First-principles data

formula; symmetry; case; measured; method; remark; result
MoSiC2; P-4m2; -; -; WC; -; density of states within about 0.4 eV of the Fermi level 0.652 states/eV per atom
W2MoS4Se2; Cm, no. 8; neutral sulfur vacancy defect (VS) (site 1 of 4), relative to the pure elements, supercell of 27 atoms; -; PET-OMat-S+D3(BJ) (machine-learned potential); -; defect formation energy 3.48 eV
TiTaMo2; Fm-3m, no. 225; hafnium at the titanium position (HfTi), substituted fraction x = 1/8; -; BLYP; -; density of states within about 0.4 eV of the Fermi level 1.054 states/eV per atom
GeSb2SeTe3; R3m, no. 160; neutral antimony vacancy defect (VSb) (site 1 of 2), relative to the pure elements, supercell of 28 atoms; -; PET-OMat-S (machine-learned potential); doubtful: it includes the strain energy of another functional's geometry; defect formation energy 0.94 eV
InGa5N6; R3, no. 146; -; -; PBEsol; -; "lattice constant a 5.615 Å; lattice constant c 15.80 Å; density 6.322 g/cm³; mean distance to the nearest neighbour 1.961 Å; mean distance from Ga to its 4 nearest neighbours 1.957 Å"
SnSi2Ge3; P3m1, no. 156; (11-20) slab, 6.1 Å thick hydrogen-passivated film; -; LDA; -; computed band gap 1.44 eV
SnGe2; P3m1, no. 156; (11-20) slab, 8.6 Å thick hydrogen-passivated film; -; PBE; -; ionization energy 4.53 eV
B1 HfC; -; (001) slab, 4.7-Å-thick slab; -; WC; -; density of states within about 0.2 eV of the Fermi level 0.130 states/eV per atom
InGaSe2; P-3m1, no. 164; -; -; PBE+D3(BJ); without LO-TO splitting; top optical phonon 264 cm-1
Ti2TaPd3Ge3; Amm2, no. 38; -; -; PBE; -; density of states within about 0.4 eV of the Fermi level 0.598 states/eV per atom
In; I4/mmm; (110) surface, 13.5 Å film; -; PBEsol; -; "mean distance to the nearest neighbour 3.227 Å; distance between the film's outermost nuclei 10.86 Å; shortest distance between two atoms 3.226 Å"
tetragonal rutile VO2; -; (100) slab, 9.1-Å-thick slab; -; LDA; -; density of states within about 0.2 eV of the Fermi level 0.647 states/eV per atom
PdNiSi2; P2_1/m, no. 11; -; -; SevenNet-l3i5 (machine-learned potential); -; bulk modulus 156 GPa
HfZrNbN3; I4mm, no. 107; (110) slab, 8.9-Å-thick slab; -; PBEsol; -; surface energy 1.56 J/m2
Na5Cl3I2; C2/m, no. 12; (100) slab, 18.4-Å-thick slab; -; PBE; -; electron affinity 3.01 eV
K3B2Ta3O12; P-62m, no. 189; nickel at the boron position (NiB), substituted fraction x = 1/4; -; PBEsol; -; "lattice constant a 8.899 Å; lattice constant c 3.911 Å; mean distance from the doped site to its 3 nearest neighbours 1.730 Å; change in volume per atom 2.267 %"
CdHgS2; R3m, no. 160; -; -; r2SCAN; -; "lattice constant a 4.182 Å; lattice constant c 20.44 Å"
HfZr2TiO8; I-4; neutral O vacancy (4-fold site), 24-atom cell; -; HSE06; -; "computed widest gap near the Fermi level 3.092 eV; computed gap between filled and empty levels 1.661 eV"
AlVC2; P6_3mc, no. 186; (11-20) slab, 8.2-Å-thick slab; -; revPBE; -; ionization energy 4.19 eV
Hf3Zr5N8; P-6m2, no. 187; -; -; LDA; -; density of states within about 0.4 eV of the Fermi level 0.249 states/eV per atom
MnZnS2; -; thin (110)-oriented layer, ~7 Å slab cut parallel to the {100} planes of the cubic parent structure; -; HSE06; -; net moment 1.24 μB/atom
Co; Fm-3m, no. 225; (001) slab, 13.8-Å-thick slab; -; PBEsol; -; "density of states within about 0.2 eV of the Fermi level 1.158 states/eV per atom; spin polarisation near the Fermi level -73.88 %; largest spin moment on one atom 1.849 μB"
rhombohedral Bi2Te3; R-3m; sheet, 1 layer; Bi2Te3 (R-3m): ionisation energy 5.3 eV (photoemission threshold); rev-vdW-DF2; -; ionization energy 5.59 eV
tetragonal TlS; I4/mcm, no. 140; -; volume 25.76 Å³/atom (diffraction); optB86b-vdW; -; volume 26.0 Å³/atom
MoB2; P6_3/mmc, no. 194; (10-10) slab, 5.0-Å-thick slab; -; PBEsol; -; surface energy 2.80 J/m2
CoAuSi2; Pmn2_1, no. 31; (100) slab, 10.5-Å-thick slab; -; PBEsol; -; density of states within about 0.2 eV of the Fermi level 0.521 states/eV per atom
TaWMo; Amm2; (010) surface, 9.0 Å film; -; EAM (force field); -; surface energy 2.25 J/m2
Y4Sc2AlInN8; Pm, no. 6; -; -; MACE-MPA-0 (machine-learned potential); -; "highest zone-centre vibration of the computed cell 594.8 cm⁻¹; energy of mixing from Y2ScAlN4 and Y2ScInN4 in the R3m structure 5.052 meV/atom"
Mg3Cd3Zn6Se4S8; Cm, no. 8; -; -; PBEsol; -; mean electron mass 0.15 m_e
ZrNbN2; P-6m2, no. 187; (11-20) slab, 6.1-Å-thick slab; -; PET-OMat-S (machine-learned potential); -; surface energy 2.10 J/m2
Pd3P2S8; P-3m1, no. 164; nanosheet, 2 ML; -; r2SCAN; -; hole mass (harmonic mean over directions) 1.165 m_e
PtSb; -; thin (10-10)-oriented layer, thickness ≈ 11 Å; -; r2SCAN; -; computed band gap 0.00 eV